Simulation summary

With DFT (PBEsol), we obtain for KTlI2 (P-3m1) a D_calc of 4.927 g cm⁻³, a mean nearest-neighbour distance of 3.471 Å, an a-axis length of 4.809 Å, a c of 8.369 Å and a ⟨dNN⟩ (I site, 6-fold coordination) of 3.477 Å.
Calculations on CuIn (R-3m) with optB88-vdW yield a calculated VBM–CBM gap of 0.0 eV.
With DFT (LDA), we obtain for LiMgGa2Ge2 (P3m1) ([0001]–[1-100] shear strain: +6.75%) a density of electronic states g(E) within roughly 0.2 eV on either side of the Fermi level of 0.297 states/eV per atom.
Calculations on PdFe3 (Fm-3m) with DFT (PBE) yield a density of electronic states g(E) within roughly 0.2 eV on either side of the Fermi level of 0.957 states/eV per atom, a mean magnitude of the group velocity on the Fermi surface of 2.491 10⁵ m/s, a spin polarisation of the electronic states near the Fermi level of -69.35 % and a largest local magnetic moment (spin contribution) of 2.832 Bohr magnetons.
Calculations on a nanosheet of Sc2SeTe2 (in-plane uniaxial ε = +1.2%, ⊥ shortest lattice translation) with hybrid DFT (HSE06) yield a calculated VBM–CBM gap of 1.3 eV.
With LAK, we obtain for ordered Sn2.5Ge0.5C2 (R3m) (remark: doubtful: it includes the strain energy of another functional's geometry) an E_form of 0.9 eV per atom.
Calculations on HfNiGeSi (Pm) (under biaxial strain of -2.4% in the (001) plane) with DFT (PBE) yield a density of electronic states g(E) within roughly 0.2 eV on either side of the Fermi level of 0.531 states/eV per atom and an average of the two in-plane principal stresses (tension taken as positive) of -4.348 GPa.
Calculations on BaPbZrHfO6 (P4mm) (at 5 GPa) with r²SCAN+rVV10 (remark: doubtful) yield an average electron effective mass of 0.81 m₀.
With PET-MAD-S 1.6 (machine-learned potential), we obtain for Ge2ZrTiO6 (Fm-3m) a mean atomic volume of 13 A^3/atom.
Calculations on Na2PO8Cl (P3) (-3% uniaxial deformation along [0001]) with DFT (PBEsol) yield an average Poisson strain of 2.067 %.
Calculations on AlN with SevenNet-0 (machine-learned potential) yield a C44 of 98.57 GPa. In experiments on it, the C44 is 118 GPa.
With DFT (PBEsol), we obtain for SmNiFeSn2 (I-4m2) (pressurized to 4 GPa) a density of electronic states g(E) within roughly 0.2 eV on either side of the Fermi level of 2.561 states/eV per atom, a spin polarisation of the electronic states near the Fermi level of 61.26 % and a largest local magnetic moment (spin contribution) of 5.423 Bohr magnetons.
With SCAN, we obtain for Sn2Pb3CGe4 (Imm2) (remark: doubtful: it includes the strain energy of another functional's geometry) an E_form of 0.4 eV per atom.
Calculations on In2AuCl3 (P-3m1) with DFT (PBEsol) yield a hole conductivity effective mass (directional harmonic mean) of 0.552 m₀.
Calculations on CoNiAl4 (R-3m) with DFT (LDA) yield a mean atomic volume of 14 A^3/atom.
Calculations on beta-Mo2N with DFT (r2SCAN) yield a mean atomic volume of 12 A^3/atom. Measurements on it find a volume of 11.76 Å³/atom (diffraction).
Calculations on Rb4ZnPAs (R3m) with DFT (r2SCAN) yield an E_form of -0.5 eV per atom.
With DFT (PBEsol), we obtain for Ca6SnBiN2 (Fm-3m) a calculated VBM–CBM gap of 0.0 eV.
With DFT (r2SCAN), we obtain for AlAs an a-axis length of 5.677 Å, a D_calc of 3.699 g cm⁻³ and a mean nearest-neighbour distance of 2.458 Å. Measurements on AlAs (F-43m) find a = 5.661 Å (zincblende, 298 K) and a density of 3.74 g/cm³ (zincblende, 300 K).
With DFT (PBE), we obtain for cubic CdS (F-43m) (+3% biaxial strain parallel to (111), zero out-of-plane strain) (remark: doubtful) an average ε∞ of 6.611 and an orientationally averaged refractive index in the long-wavelength limit of 2.571. Experiment gives unstrained CdS (hawleyite, F-43m) a refractive index of 2.5 (at 589 nm). Experiment gives unstrained CdS (zincblende, F-43m) an electronic permittivity of 5.27.
With PBE0, we obtain for Sc2PbS4 (Pnma) (+2.4% biaxial strain parallel to (001), zero out-of-plane strain) a calculated VBM–CBM gap of 3.2 eV.
Calculations on Ce2AsO2 (I4/mmm) with DFT (PBEsol) yield a density of electronic states g(E) within roughly 0.2 eV on either side of the Fermi level of 1.713 states/eV per atom, a spin polarisation of the electronic states near the Fermi level of 94.71 % and a largest local magnetic moment (spin contribution) of 0.507 Bohr magnetons.
With PET-OMat-S (machine-learned potential), we obtain for TiRuO4 (Cmmm) (+3% biaxial strain parallel to (100), zero out-of-plane strain) an E_strained − E_unstrained of 33.57 meV per atom and an average of the two in-plane principal stresses (tension taken as positive) of 15.32 GPa.
With DFT (PBE), we obtain for CoSb2O4 (P4_2/mbc) a net magnetization of 0.4 Bohr magnetons per atom.